Calculated properties

YAl3N4 (space group C2/m), Ga substituting for Al (6-fold site), 1 in 12
functional: PBE
unit-cell parameter a: 10.04 Å
b-axis lattice constant: 3.019 Å
unit-cell parameter c: 5.576 Å
mean dopant-site bond length (CN = 6): 2.191 Å
per-atom volume change ΔV/V_0: 0.151 %

GaAlO3 (space group R-3)
functional: PBEsol
unit-cell parameter a: 4.884 Å
unit-cell parameter c: 13.25 Å

IrO₂ (space group P4₂/mnm, tetragonal), H on the O site, sublattice concentration 1/16
functional: r²SCAN
unit-cell parameter a: 4.507 Å
unit-cell parameter c: 3.151 Å
mean dopant-site bond length (CN = 3): 1.915 Å
per-atom volume change ΔV/V_0: -0.896 %

CdAs (space group Pbca, orthorhombic)
functional: PBE
unit-cell parameter a: 6.098 Å
b-axis lattice constant: 7.919 Å
unit-cell parameter c: 8.160 Å
mass per unit volume: 6.316 g/cm³
mean nearest-neighbour distance: 2.576 Å
separation of the closest pair of atoms: 2.479 Å
measured: a = 5.993, b = 7.819, c = 8.011 Å (powder, X-ray diffraction, on the paper's own axes), density 6.63 g/cm³ (orthorhombic)

zinc-blende ZnSe (space group F-43m, cubic)
functional: PBE
unit-cell parameter a: 5.740 Å
measured: a = 5.67 Å (cubic)

Hf₃SnO₈ (space group Immm, orthorhombic)
functional: r²SCAN
unit-cell parameter a: 6.414 Å
b-axis lattice constant: 6.782 Å
unit-cell parameter c: 6.818 Å

In₆TeSe₃S₂, Bi on the S site in a sheet, sublattice concentration 1/6
functional: PBEsol
unit-cell parameter a: 7.010 Å
vertical distance between the top and bottom atoms: 5.908 Å
mean dopant-site bond length (CN = 3): 2.833 Å
change in the in-plane area per atom: 2.700 %

Li3Ga2 (space group R-3m)
functional: PBEsol
unit-cell parameter a: 4.340 Å
unit-cell parameter c: 13.79 Å
measured: a = 4.367, c = 13.896 Å (Al2Li3 type)

ordered In₀.₈Ga₀.₂Sb (space group R3m, rhombohedral), Te on the Sb site (site 1 of 5), dopant: Te, 20%
functional: PBE
unit-cell parameter a: 4.712 Å
unit-cell parameter c: 57.12 Å
mean dopant-site bond length (CN = 4): 2.975 Å
per-atom volume change ΔV/V_0: 3.920 %

Ta₃MoSe₈ (space group P1, triclinic)
functional: PBE+D3(BJ)
unit-cell parameter a: 3.394 Å
b-axis lattice constant: 5.878 Å
unit-cell parameter c: 12.62 Å

Sr₆PbSnO₂ (space group P4/mmm, tetragonal)
functional: LDA
unit-cell parameter a: 5.045 Å
unit-cell parameter c: 10.08 Å
mass per unit volume: 5.717 g/cm³
mean nearest-neighbour distance: 2.729 Å
average distance between Sr and its 2 nearest neighbours: 2.522 Å

Mg₅ZnO₆ (space group P31m, trigonal)
functional: PBE
unit-cell parameter a: 5.719 Å
unit-cell parameter c: 5.165 Å
mass per unit volume: 3.211 g/cm³
mean nearest-neighbour distance: 1.988 Å
separation of the closest pair of atoms: 1.983 Å

NbSiAs (space group P4/nmm, tetragonal)
functional: r²SCAN
unit-cell parameter a: 3.503 Å
unit-cell parameter c: 7.916 Å
measured: a = 3.491, c = 7.899 Å

SrGa2H2 (space group P-3m1)
functional: PBE
unit-cell parameter a: 4.433 Å
unit-cell parameter c: 4.726 Å
mass per unit volume: 4.731 g/cm³
mean nearest-neighbour distance: 1.916 Å
separation of the closest pair of atoms: 1.745 Å
measured: a = 4.393, c = 4.699 Å

MgSnN2 (space group P-6m2)
functional: PBE
unit-cell parameter a: 3.736 Å
unit-cell parameter c: 4.400 Å

Li₄RhH₄ (space group I4/m, tetragonal)
functional: PBEsol
unit-cell parameter a: 6.216 Å
mass per unit volume: 2.870 g/cm³
mean nearest-neighbour distance: 1.803 Å
separation of the closest pair of atoms: 1.700 Å
measured: a = 6.338, c = 4.113 Å (diffraction), density 2.707 g/cm³ (tetragonal, single crystal, single-crystal X-ray diffraction)

Pb3ZrTi2O9 (space group Pmm2), Cu substituting for Pb (site 2 of 2), 1 in 6
functional: PBEsol
unit-cell parameter a: 3.957 Å
b-axis lattice constant: 11.82 Å
unit-cell parameter c: 4.237 Å
per-atom volume change ΔV/V_0: -0.567 %

theta-Al₂O₃, N on the O site (site 2 of 3), dopant: N, 16.7%
functional: PBEsol
unit-cell parameter a: 12.13 Å
b-axis lattice constant: 2.961 Å
unit-cell parameter c: 5.567 Å
mean dopant-site bond length (CN = 3): 1.851 Å
per-atom volume change ΔV/V_0: 2.835 %

SnGe4SeTe4 (space group Cm)
functional: rVV10
unit-cell parameter a: 7.408 Å
b-axis lattice constant: 4.277 Å
unit-cell parameter c: 18.68 Å

2H-Ge, ε_biaxial = +1.2%, strain plane (0001)
functional: PBEsol
unit-cell parameter a: 4.054 Å
unit-cell parameter c: 6.579 Å
measured: Ge (P63/mmc): a = 3.986, c = 6.577 Å (nanostructure, synchrotron X-ray diffraction)

EuPb₃Te₄ (space group Pm-3m, cubic), Sb on the Te site (next to 6 Pb), dopant: Sb, 25%
functional: PBE
unit-cell parameter a: 6.537 Å
mean dopant-site bond length (CN = 6): 3.268 Å
per-atom volume change ΔV/V_0: -1.714 %

InAl5P6 (space group P1), Ga substituting for Al (site 1 of 5), 1 in 10
functional: PBE
unit-cell parameter a: 3.934 Å
b-axis lattice constant: 6.467 Å
unit-cell parameter c: 10.42 Å
mean dopant-site bond length (CN = 4): 2.395 Å
per-atom volume change ΔV/V_0: 0.029 %

Mo₅As₄ (space group I4/m, tetragonal)
functional: r²SCAN
unit-cell parameter a: 9.628 Å
unit-cell parameter c: 3.294 Å
measured: a = 9.601, c = 3.278 Å (Ti5Te4 type)

TaNbN2 (space group P31m)
functional: PBE
unit-cell parameter a: 5.234 Å
unit-cell parameter c: 5.841 Å
mass per unit volume: 10.85 g/cm³
mean nearest-neighbour distance: 2.091 Å
average distance between Nb and its 3 nearest neighbours: 2.138 Å

zinc-blende ZnS (space group F-43m, cubic)
functional: PBEsol
unit-cell parameter a: 5.358 Å
mass per unit volume: 4.208 g/cm³
mean nearest-neighbour distance: 2.320 Å
average distance between Zn and its 4 nearest neighbours: 2.320 Å
measured: a = 5.41 Å (cubic, 300 K), density 4.09 g/cm³ (β, 300 K)

TiMoS2Se2 (space group P3m1)
functional: r2SCAN+D3(BJ)
unit-cell parameter a: 3.314 Å
unit-cell parameter c: 12.48 Å

ordered SnBr₀.₅I₁.₅ (space group P3m1, trigonal)
functional: PBE+D3(BJ)
unit-cell parameter a: 4.427 Å
unit-cell parameter c: 13.65 Å

HfSSe (space group P2/m, monoclinic)
functional: PBE+D3(BJ)
unit-cell parameter a: 5.956 Å
b-axis lattice constant: 3.657 Å
unit-cell parameter c: 6.320 Å
mass per unit volume: 6.986 g/cm³
mean nearest-neighbour distance: 2.580 Å
cell angle beta (conventional cell): 91.20 °

ordered ZnSe₀.₅S₀.₅ (space group P-4m2, tetragonal), Cl on the Se site, 1-in-8 doping, with +2% equibiaxial strain parallel to (001)
functional: PBEsol
unit-cell parameter a: 3.966 Å
unit-cell parameter c: 5.433 Å
mean dopant-site bond length (CN = 4): 2.582 Å
per-atom volume change ΔV/V_0: 1.205 %

Pd4SiGe3 (space group P21/m)
functional: PBEsol
remark: doubtful: the k-mesh, or the interpolation on it, may be too coarse
unit-cell parameter a: 5.719 Å
b-axis lattice constant: 3.497 Å

InAlZnO₄ (space group R3m, rhombohedral)
functional: PBE
unit-cell parameter a: 3.292 Å
unit-cell parameter c: 25.92 Å
mass per unit volume: 5.552 g/cm³
mean nearest-neighbour distance: 1.968 Å
separation of the closest pair of atoms: 1.895 Å

NiAs-type ScTe (space group P6₃/mmc, hexagonal), Y on the Sc site, 1-in-18 doping, with +1% equibiaxial strain parallel to (0001)
functional: PBEsol
unit-cell parameter a: 4.083 Å
unit-cell parameter c: 6.915 Å
mean dopant-site bond length (CN = 6): 3.007 Å
per-atom volume change ΔV/V_0: 0.743 %